Simulation summary

## InTa2Se4 in Imm2
DFT (r2SCAN) results
mean atomic volume: 25 Å³/atom

## Sr4Se3 in R-3m
r2SCAN+rVV10 results
mean atomic volume: 34 Å³/atom

## Ca2Pd2Pb in #71
DFT (r2SCAN) results
mean atomic volume: 23 Å³/atom

## HgGe(PO4)2 in C2/m
hybrid DFT (HSE06) results
mean atomic volume: 13 Å³/atom

## GaS in R3m
HSE06+D3 results
mean atomic volume: 21 Å³/atom
measured: GaS (P63/mmc): volume 21.57 Å³/atom (diffraction)

## Mg3WO6 in P21/c
hybrid DFT (HSE06) results
mean atomic volume: 10 Å³/atom

## LaPN2 in C2/c
DFT (r2SCAN) results
mean atomic volume: 18 Å³/atom

## ZrMoN in #189
DFT (r2SCAN) results
mean atomic volume: 13 Å³/atom

## SrRh6Si4 in #187
DFT (r2SCAN) results
mean atomic volume: 15 Å³/atom

## CaCl2 in #60
DFT (r2SCAN) results
mean atomic volume: 28 Å³/atom
measured: CaCl2 (Pnnm): volume 28.09 Å³/atom (diffraction)

## Ca2NiAlO5 in #46
DFT (r2SCAN) results
mean atomic volume: 11 Å³/atom

## SiAs4Se4 in P-3m1
r2SCAN+D4 results
mean atomic volume: 22 Å³/atom